At the r2SCAN meta-GGA level, monoclinic IrClBr3 (space group Cc, #9) shows a density of states within about 0.2 eV of the Fermi level of 0.565 states/eV per atom, a spin polarisation near the Fermi level of -62.51 % and a largest spin moment on one atom of 0.426 μB.
According to DFT-LDA, BaAl2O4 (space group C2) (remark: doubtful) has a volume of 14.3 Å³ per atom. When BaAl2O4 (P6322) is measured, the volume is 14.82 Å³/atom (diffraction).
At the r2SCAN meta-GGA level, monoclinic WMo5 (space group C2/m, #12) shows a Drude plasma energy (mean over directions) of 8.147 eV and a resistivity times mean free path, ρλ (mean over directions) of 6.832 10⁻¹⁶ Ω m².
At the r²SCAN+D3(BJ) level, monoclinic Bi2SbAsSe2Te4 (space group Pm, #6) shows an electron effective mass of 0.15 electron masses.